Simulation summary

At the PBEsol level, a (001) surface slab of FeCo6Ni2 (about 10 Å thick (on the ordered crystal's own axes), with Pt for the outermost Co) shows a work function of 5.3 eV.
According to PBEsol, CaZnGe in P-62m (remark: without LO-TO splitting) has an ω_max(Γ) of 254 1/cm.
According to r2SCAN, a Se_I center in KICl2 in R-3m (1 in 7) has a calculated maximum gap around the Fermi energy of 1.520 eV and a calculated energy gap between occupied and unoccupied states of 0.000 eV.
According to r2SCAN, Lu2ScCuO6 in P-1 has an excess enthalpy over a mechanical mixture of P-1 Lu3CuO6 and P-1 Sc3CuO6 of -8.633 meV atom⁻¹.
According to PBEsol, a neutral V_Tl center in TlHSnF6 in P1 (36-atom cell) has a mean outward displacement of first-shell atoms from the defect site of 0.223 Å and a maximum atomic displacement in the host lattice of 1.125 Å.
According to MEAM (force field), CoCu in P4/nmm has a C44 of 71.62 GPa, a ν_VRH of 0.325, a longitudinal wave velocity of the polycrystalline aggregate of 5.145 km s⁻¹, an isotropic aggregate V_S of 2.619 km s⁻¹ and an elastic Debye temperature θ_D of 386.2 K.
According to r²SCAN+D3(BJ)-ATM, the (100) surface of TiSiSb in P4/nmm (5.4 Å film) has a work function of 4.4 eV.
According to PBEsol, La4AgAl in P4/mmm has a volume of 28 A^3/atom.
At the LDA level, Zr2N2O in I4/mmm (remark: doubtful) shows an effective mass of electrons of 0.31 m_0.
At the HSE06 level, Ta3W3Mo2 in Amm2 shows a mean density of states in a window of roughly ±0.4 eV centred on E_F of 0.516 states/eV per atom.
According to rVV10, a sheet of NbW4S10 in Cm (1 layer) has an E_form of -0.9 eV atom⁻¹.
According to r²SCAN+D3(BJ), a 2D form of TaSnS4 in P21/m (1 layer) has an E_form of -0.8 eV atom⁻¹.
According to optB88-vdW, a Lu_Pd center in delafossite PdCoO2 in R-3m (1 in 7) (remark: doubtful: it includes the strain energy of another functional's geometry) has a substitution energy of -4.3 eV.
At the HISS level, Pb4CdTe5(100) surface in C2/m (15.4 Å film) shows an ionisation energy of 5.0 eV.
According to PBEsol, a Pt_Pd center (next to 3 Ga, 4 Pd, 3 Sc and 1 Zr) in ScZrPd4Ga2 in P-6m2 (1 in 16) has a substitution energy of -0.5 eV.
At the LAK level, a Si_Hg center in cinnabar (HgS) in P3221 (1 in 12) (remark: doubtful) shows a calculated maximum gap around the Fermi energy of 0.437 eV. Measurements on undoped HgS (P3221) find a band gap of 2.0 eV.
At the r2SCAN level, In5GaN6 in Cm shows a unit-cell parameter a of 12.81 Å, a unit-cell parameter b of 3.481 Å and a c of 8.260 Å.
According to HSE06, Sc3Au2Al3Zn in Cm has a mean density of states in a window of roughly ±0.4 eV centred on E_F of 0.403 states/eV per atom.
According to PBEsol, a Te_Al center (4-fold site) in sillimanite (Al2SiO5) (1 in 16) (remark: doubtful: the cell isn't fully relaxed) has a total magnetization of the cell of 1 μ_B and a largest single-site spin moment (m_max) of 0.164 μ_B.
According to r2SCAN, a neutral Zn vacancy in TiNbPdZn in P4mm (32-atom cell) has a mean outward displacement of first-shell atoms from the defect site of -0.014 Å and a maximum atomic displacement in the host lattice of 0.028 Å.
According to HSE06, MgPbS2(11-20) surface in R-3m (9.7 Å film) has a surface energy σ of 0.6 J m-2.
According to r2SCAN, a La_Ca center in ordered Ba0.875Ca0.125 in Fm-3m (1 in 4) has a mean density of states in a window of roughly ±0.4 eV centred on E_F of 1.720 states/eV per atom.
According to PBEsol, Mo3IrPtAl3 in P3 has a volume of 15 A^3/atom.
According to r2SCAN, a Bi_Ga center (site 1 of 3) in FeGa in R-3m (1 in 13) has a unit-cell parameter a of 12.57 Å, a c of 7.797 Å, an average of the 12 shortest interatomic distances from the doping site of 2.664 Å and a relative variation of the volume per atom of 2.840 %.